Calculated properties

Mg<sub>2</sub>Cd<sub>2</sub>S<sub>3</sub>Te (space group R3m, rhombohedral); AM05; formation energy -0.8 eV per atom
Sc<sub>3</sub>GaAlN<sub>5</sub> (space group R3m, rhombohedral), under uniaxial strain of +3% in the [0001] direction; optB88-vdW; computed smallest direct gap 2.511 eV
CNH<sub>6</sub>F (space group R3m, rhombohedral), (0001) biaxial strain, ε = +1%; HSE06+D3 (remark: doubtful: two programs disagree under rVV10); lattice constant c 13.18 Å
MnIr (space group Pmma, orthorhombic); HSE06 (remark: doubtful: it relaxed to a cell whose proportions differ from the given one's by over 8%); volume 14 Å³ per atom; vs observed: MnIr (P4/mmm): volume 13.53 Å³/atom (diffraction)
HfNiBi (space group F-43m, cubic), (110) biaxial strain, ε = -1.5%; mBEEF; volume 19 Å³ per atom
FrRbNa<sub>2</sub>OBr<sub>2</sub> (space group I4mm, tetragonal); PBEsol; static dielectric constant 7
ZrIr<sub>2</sub>In (space group Pmmm, orthorhombic); HISS; computed band gap 0.0 eV
Mg<sub>3</sub>Y<sub>3</sub>CuSi<sub>2</sub> (space group P-62m, hexagonal); WC; density of states within about 0.2 eV of the Fermi level 0.311 states/eV per atom
full-Heusler NbFe<sub>2</sub>Al (space group Fm-3m, cubic), (110) biaxial strain, ε = +2%; OFR2; computed smallest direct gap 0.153 eV
GeSi<sub>3</sub> (space group P-4m2, tetragonal), (001) biaxial strain, ε = +1.5%; HSE06; computed smallest direct gap 1.035 eV
GeTe<sub>2</sub> (space group Fdd2, orthorhombic), (001) biaxial strain, ε = +1.5%; PBEsol; energy relative to the unstrained cell 1.634 meV/atom; mean in-plane stress, positive in tension 0.486 GPa
Ga<sub>2</sub>AlP<sub>3</sub> (space group I-4m2, tetragonal), at 3 GPa; GFN1-xTB (tight binding); volume 21 Å³ per atom
InAl<sub>2</sub>Se<sub>3</sub> (space group C2/m, monoclinic); r²SCAN+D3(BJ); electron effective mass 0.32 electron masses
Mg<sub>4</sub>SSe<sub>2</sub>Te (space group R3m, rhombohedral); PBEsol; static dielectric constant 8
wurtzite ZnS (space group P6<sub>3</sub>mc, hexagonal), (10-10) biaxial strain, ε = +1%; PET-OMAD-S (machine-learned potential); mean lattice thermal conductivity at 300 K 38.03 W/(m K); lattice thermal conductivity across the c axis at 300 K 37.64 W/(m K); lattice thermal conductivity along the c axis at 300 K 38.79 W/(m K); mean lattice thermal conductivity at 300 K with a single isotope of each element 42.67 W/(m K); vs observed: unstrained ZnS (F-43m): thermal conductivity 27 W/(m K) (300 K); unstrained ZnS (wurtzite, P63mc): thermal conductivity 27 W/(m K) (in the basal plane)
TaMoN<sub>2</sub> (space group Pmn2<sub>1</sub>, orthorhombic); PBEsol; lowest optical phonon at the zone centre (negative if imaginary) 71.83 cm⁻¹
Rb<sub>2</sub>SnCl<sub>6</sub> (space group P-3m1, trigonal); r2SCAN; lowest optical phonon at the zone centre (negative if imaginary) 37.40 cm⁻¹; mean electronic relative permittivity 2.760; long-wavelength refractive index (mean over directions) 1.661; birefringence (extraordinary less ordinary index) -0.050; vs observed: Rb2SnCl6 (Fm-3m): refractive index 1.665 (powder, at 589 nm, grain immersion in white light)
Cu<sub>2</sub>ZnSiS<sub>4</sub> (space group Pmn2<sub>1</sub>, orthorhombic), at 5 GPa; SevenNet-l3i5 (machine-learned potential); volume 17 Å³ per atom; vs observed: Cu2ZnSiS4 (Pmn21) at ambient pressure: volume 18.26 Å³/atom (296 K, diffraction)
ZrRhBi (space group F-43m), +1% biaxial strain in the (001) plane; MACE-MPA-0+D3(BJ) (machine-learned potential); energy relative to the unstrained cell 3.017 meV/atom; mean in-plane stress, positive in tension 2.205 GPa
Ca<sub>2</sub>ZnNi<sub>2</sub> (space group Immm, orthorhombic), fixed Ca<sub>2</sub>MgNi<sub>2</sub> cell; HSE06; density of states within about 0.2 eV of the Fermi level 0.390 states/eV per atom
LaLu<sub>3</sub>O<sub>6</sub> (space group Pmn2<sub>1</sub>, orthorhombic), (100) biaxial strain, ε = -1%; r2SCAN; volume 13 Å³ per atom
ZrZnCu<sub>4</sub> (space group F-43m, cubic), fixed ZrAuCu<sub>4</sub> cell; AM05; density of states within about 0.2 eV of the Fermi level 0.280 states/eV per atom
Mo<sub>2</sub>RuIr<sub>5</sub>Al<sub>4</sub> (space group I4/mmm, tetragonal), under uniaxial strain of -1.6% in the [100] direction; r2SCAN; density of states within about 0.4 eV of the Fermi level 0.290 states/eV per atom; energy relative to the unstrained cell 4.160 meV/atom; uniaxial stress, positive in tension -6.000 GPa
BeCd4S5 (space group I-4); PBEsol; formation energy -0.7 eV per atom
LaC3O6H3 (space group R3m), on the lattice of LuC3O6H3; DD-RSH-CAM; computed smallest direct gap 8.288 eV
LaPd<sub>2</sub>Ga<sub>3</sub> (space group P6/mmm, hexagonal); LAK; volume 19 Å³ per atom; vs observed: volume 18.29 Å³/atom (diffraction)
Tl2HSBr (space group P21/m); PBEsol; volume 25 Å³ per atom
CaSn<sub>2</sub> (space group P-3m1, trigonal); PET-MAD-S 1.6 (machine-learned potential); lowest optical phonon at the zone centre (negative if imaginary) 129.6 cm⁻¹
MgCd<sub>3</sub>Zn<sub>2</sub>Se<sub>6</sub> (space group P1, triclinic); r2SCAN; mean distance from Cd to its 4 nearest neighbours 2.649 Å
BaSr<sub>5</sub>SPo<sub>3</sub>Te<sub>2</sub> (space group Cm, monoclinic); r2SCAN (remark: doubtful); electron effective mass 0.38 electron masses
Cd<sub>6</sub>S<sub>2</sub>TeSe<sub>3</sub> (space group Cm, monoclinic); r2SCAN; formation energy -0.7 eV per atom
BaPtH2 (space group R-3m); HSE06; computed band gap 2.2 eV